* 51R-SiC: SevenNet-0 (machine-learned potential) atomic volume 10.5 Å3/atom; vs expt.: volume 10.34 Å³/atom (51-layer polytype, diffraction)
* LiNbO2 (space group P63/mmc), +2% biaxial strain in the (11-20) plane: AM05 m$_{h}$* (harmonic average over directions) 0.668 m_e